{"formula": "orthorhombic W5Ru3", "sg": "Cmmm, orthorhombic", "xc": "PBEsol", "remark": "without LO-TO splitting", "highest zone-center phonon frequency [cm⁻¹]": 234}
{"formula": "AuCuSb2", "sg": "Amm2", "xc": "PBEsol", "remark": "without LO-TO splitting", "highest zone-center phonon frequency [cm⁻¹]": 194}
{"formula": "CsCl-type iron monosilicide", "case": "+1% biaxial strain parallel to (001)", "measured": "unstrained FeSi (cubic B20, P213): highest zone-centre phonon = 454 cm⁻¹ (single crystal, 4 K, far-infrared reflectivity)", "xc": "LDA", "remark": "without LO-TO splitting", "highest zone-center phonon frequency [cm⁻¹]": 321}
{"formula": "Zr3Pt2PdZn3", "sg": "P-62m", "xc": "PBEsol", "remark": "without LO-TO splitting", "highest zone-center phonon frequency [cm⁻¹]": 211}
{"formula": "Rb2NaAgTiSe4", "sg": "C222", "case": "at 4 GPa", "xc": "r2SCAN", "remark": "without LO-TO splitting", "highest zone-center phonon frequency [cm⁻¹]": 354}
{"formula": "3R-molybdenum(IV) selenide", "case": "ε = +1.5% along [1-100], all other strain components zero", "measured": "MoSe2 (bilayer, P63/mmc): highest zone-centre phonon = 354 cm⁻¹ (few layers, 2 layers, 4 K, near-resonant Raman)", "xc": "PET-MAD-S 1.6+D3(BJ) (machine-learned potential)", "remark": "without LO-TO splitting", "highest zone-center phonon frequency [cm⁻¹]": 352}
{"formula": "Pb3CdSe3Te", "sg": "R3m", "xc": "PBEsol", "remark": "without LO-TO splitting", "highest zone-center phonon frequency [cm⁻¹]": 147}
{"formula": "trigonal Sn2ZrS3Se3", "sg": "P3m1, trigonal", "case": "at p = 1 GPa", "xc": "rVV10", "remark": "without LO-TO splitting", "highest zone-center phonon frequency [cm⁻¹]": 310}
{"formula": "Ni6InSn", "sg": "P-6m2", "xc": "PBEsol", "remark": "without LO-TO splitting", "highest zone-center phonon frequency [cm⁻¹]": 274}
{"formula": "orthorhombic Ca2CuO3 (dicalcium cuprate)", "sg": "Immm, orthorhombic", "measured": "highest zone-centre phonon = 670 cm⁻¹ (powder, FTIR transmission)", "xc": "HSEsol", "remark": "without LO-TO splitting", "highest zone-center phonon frequency [cm⁻¹]": 673}
{"formula": "InGaZnO4", "sg": "R3m", "case": "-1% uniaxial strain along [0001]", "xc": "PBEsol", "remark": "without LO-TO splitting", "highest zone-center phonon frequency [cm⁻¹]": 635}
{"formula": "LaCoAl5", "sg": "P4/mmm", "xc": "PBEsol", "remark": "without LO-TO splitting", "highest zone-center phonon frequency [cm⁻¹]": 381}
{"formula": "trigonal Pd3AgCu2", "sg": "P-3m1, trigonal", "case": "+2.4% [11-20]/[0001] shear strain", "xc": "r2SCAN", "remark": "without LO-TO splitting", "highest zone-center phonon frequency [cm⁻¹]": 245}
{"formula": "rhombohedral ordered Mg0.4Hg0.2Zn0.4Te", "sg": "R3m, rhombohedral", "xc": "r2SCAN", "remark": "without LO-TO splitting", "highest zone-center phonon frequency [cm⁻¹]": 285}
{"formula": "Mo6B3C", "sg": "Amm2", "case": "-1% biaxial strain in the (001) plane", "xc": "r2SCAN", "remark": "without LO-TO splitting", "highest zone-center phonon frequency [cm⁻¹]": 583}
{"formula": "Pb2SnSTe2", "sg": "P3m1", "case": "-0.8% biaxial strain in the (0001) plane", "xc": "PBEsol", "remark": "without LO-TO splitting", "highest zone-center phonon frequency [cm⁻¹]": 178}